## tetragonal ordered InAs0.5Sb0.5 (P-4m2)
revPBE results
computed energy band gap: 0.00 eV
experiment: InAs0.5Sb0.5 (alloy, zinc blende, F-43m): band gap = 0.11 eV (film, 5 K, magneto-infrared transmission)